DFT results

- ZrTaSi (No. 129): PBEsol lowest zone-centre optic mode frequency (negative when imaginary) 132.2 1/cm
- La2Ir3Ni (No. 166): SevenNet-l3i5 (machine-learned potential) elastic stiffness coefficient c44 33.87 GPa, highest Gamma-point phonon wavenumber of the calculated cell 202.2 1/cm, isotropic Poisson ratio (VRH) 0.372, longitudinal sound velocity vl (polycrystalline) 3.897 km s⁻¹, polycrystalline shear wave velocity 1.761 km s⁻¹, Debye temperature from elastic constants 222.7 K
- La3Au3Zn8 (No. 2), neutral Zn-on-La antisite defect (Zn_La) (17-fold site), supercell size: 28 atoms: r2SCAN N(E) within ~0.4 eV of EF 0.453 states/eV per atom
- LuSbO4 (No. 125): r²SCAN+rVV10 volume per atom 11.8 Å³ per atom
- CaMgSc4O8 (R3m), Zr substituting for Sc (4-fold site), 1 in 16: r2SCAN unit-cell parameter a 6.270 angstrom, length of lattice vector c 15.55 angstrom, average nearest-neighbor distance at the 4-coordinate dopant site 2.007 angstrom, ΔV_atom/V_atom 0.290 %
- Cu2FeSiSe4 (No. 42), neutral Cu-on-Fe antisite defect (Cu_Fe), 32-site supercell, all Δμ = 0 relative to the elemental phases: PBEsol formation energy -0.51 eV
- RhAgF6 (No. 148), Cu substituting for Ag (Cu_Ag), substituted fraction x = 1/4: r2SCAN N(E) within ~0.4 eV of EF 0.477 states/eV per atom, spin polarisation in the vicinity of the Fermi level -81.22 %, M_tot per cell 8 μB, largest local spin magnetic moment μ_spin 0.916 μB
- Zr3Fe2Rh, (110)-oriented film, ≈9-Å-thick layer, film plane {110} in the underlying cubic frame, outermost Fe exchanged for Co: r2SCAN net magnetic moment μ 0.13 Bohr magnetons per atom
- MgZnGa (No. 187), In substituting for Zn (In_Zn), substituted fraction x = 1/12: vdW-DF2 (remark: doubtful: it includes the strain energy of another functional's geometry) ΔE_sub 0.45 eV
- Ru6Co6Cu3Ni (No. 42): PET-OMat-S (machine-learned potential) volume per atom 12.3 Å³ per atom
- Ni3Zn3Ga (No. 166): r2SCAN N(E) within ~0.4 eV of EF 0.404 states/eV per atom
- FeCoSi (P-3m1): PBEsol+DMFT largest paramagnetic-state d-shell local moment at long times 2.334 μB, maximum equal-time d-shell moment 2.582 μB
- IrO2 (Pa-3), Cd substituting for Ir, 12.5% Cd: PBEsol N(E) within ~0.4 eV of EF 0.597 states/eV per atom
- LaAu2ZnAl2 (No. 12), Cd substituting for Au (Cd_Au), substituted fraction x = 1/8: GAM (remark: doubtful: it includes the strain energy of another functional's geometry) ΔE_sub 0.91 eV
- SrCa8Mg4 (No. 12), Hf substituting for Ca (Hf_Ca) (14-fold site), substituted fraction x = 1/16: r²SCAN+SOC N(E) within ~0.4 eV of EF 1.013 states/eV per atom
- Zr2N2Se (No. 194), (10-11) facet, film thickness 6.1 Å: HSE06 conduction band minimum below the vacuum level 4.70 eV
- Ba2Zn2O2SeTe (No. 156), N substituting for Se (N_Se), substituted fraction x = 1/4: r2SCAN ΔE_sub 4.30 eV
- AuAg (No. 164): OFR2 computed electronic band gap 0.00 eV
- ordered Cs0.5Rb0.5YSe2 (No. 187), (11-20) facet, film thickness 6.3 Å: HSE06 ⟨dNN⟩ 2.920 angstrom, vertical distance between the film's topmost and bottommost nuclei 5.482 angstrom, shortest interatomic distance 2.693 angstrom
- Y2Ni3 (No. 64), (110) facet, film thickness 8.8 Å: LDA N(E) within ~0.2 eV of EF 0.823 states/eV per atom
- MgScIrPt (No. 99): HSE06 N(E) within ~0.4 eV of EF 0.181 states/eV per atom
- Ti4C2SbP (No. 187), (11-20) facet, film thickness 6.3 Å: r2SCAN E_vac − EF 4.06 eV
- Fr2WOCl5 (No. 107), (100) facet, film thickness 14.3 Å: HSE06 computed electronic band gap 0.00 eV
- SrLaCo (No. 63): MACE-MPA-0 (machine-learned potential) (remark: doubtful: it relaxed to a cell whose proportions differ from the given one's by over 8%) formation enthalpy -0.01 eV atom⁻¹
- Cd2Zn5S7 (No. 8), Sb substituting for Cd (Sb_Cd) (site 1 of 2), substituted fraction x = 1/4: PBEsol M_tot per cell 1 μB, largest local spin magnetic moment μ_spin 0.294 μB
- Pt2Cu (No. 62), (001) facet, film thickness 12.2 Å: HSE06 E_vac − EF 5.08 eV
- alpha-Sr2VO4 (I4/mmm): PBEsol volume per atom 12.8 Å³ per atom; vs experimental value: volume = 13.22 Å³/atom (diffraction)
- AuCu2Sn3 (No. 164), neutral Sn vacancy defect (Vac_Sn) (site 1 of 3), supercell size: 36 atoms: HSE12 N(E) within ~0.4 eV of EF 0.287 states/eV per atom
- Zr6AuSn (No. 200), Ga substituting for Sn (Ga_Sn), substituted fraction x = 1/4: PET-OMat-S (machine-learned potential) ΔE_sub 0.27 eV
- RhPtPdSn (No. 47), neutral Pt-on-Rh antisite defect (Pt_Rh), supercell size: 32 atoms: HSE12 N(E) within ~0.4 eV of EF 0.533 states/eV per atom
- ZrIr2Zn (Fm-3m), (110) surface, 4.4 Å film: HSE06 N(E) within ~0.2 eV of EF 0.454 states/eV per atom
- Ni3CuSn3 (No. 8), (010) facet, film thickness 4.0 Å: HSE06 computed electronic band gap 0.00 eV